{"compound": "MnPtF6", "space_group": "R-3", "system": "transition: Néel", "method": "r²SCAN fit to orders, Monte Carlo", "Néel temperature from energy mapping [K]": 41}
{"compound": "Mn₂SnS₄", "space_group": "Cmmm", "system": "transition: Néel", "method": "r²SCAN fit to orders, Monte Carlo", "Néel temperature from energy mapping [K]": 212, "observed": "Néel temperature = 152 K (by magnetic measurements)"}
{"compound": "PbNiO₃", "space_group": "R3c", "method": "r²SCAN+U fit to orders, Monte Carlo", "Néel temperature from energy mapping [K]": 131}
{"compound": "MnCl₂", "space_group": "Pnnm", "method": "r²SCAN+U+rVV10 fit to orders, Monte Carlo", "Néel temperature from energy mapping [K]": 105, "observed": "MnCl2 (R-3m): Néel temperature = 1.96 K (by heat capacity measurements)"}
{"compound": "Zn₃FeSe₃S", "space_group": "Pmm2", "system": "transition: Néel", "method": "r²SCAN fit to orders, Monte Carlo", "Néel temperature from energy mapping [K]": 256}
{"compound": "CrO", "space_group": "P4₂/mmc", "system": "transition: Néel", "method": "r²SCAN fit to orders, Monte Carlo", "Néel temperature from energy mapping [K]": 368}
{"compound": "Cu2FeVO4", "space_group": "P21/m", "system": "transition: Néel", "method": "r²SCAN+U fit to orders, Monte Carlo", "Néel temperature from energy mapping [K]": 73}
{"compound": "K₂Co₂O₅", "space_group": "C2/c", "system": "transition: Néel", "method": "r²SCAN+U fit to orders, Monte Carlo", "Néel temperature from energy mapping [K]": 964}
{"compound": "lanthanum orthoferrite (LaFeO₃)", "system": "transition: Néel", "method": "r²SCAN+U fit to orders, Monte Carlo", "Néel temperature from energy mapping [K]": 613, "observed": "Néel temperature = 750 K (thermomagnetic analysis)"}
{"compound": "Tl2MnCl6", "space_group": "I-4", "system": "transition: Néel", "method": "r²SCAN+U fit to orders, Monte Carlo", "Néel temperature from energy mapping [K]": 26}
{"compound": "RaBaFe₄O₈", "space_group": "P312", "system": "transition: Néel", "method": "r²SCAN+U fit to orders, Monte Carlo", "Néel temperature from energy mapping [K]": 856}
{"compound": "calcite-type FeBO₃", "method": "r²SCAN+U fit to orders, Monte Carlo", "Néel temperature from energy mapping [K]": 301, "observed": "Néel temperature = 348 K (single crystal, approximate)"}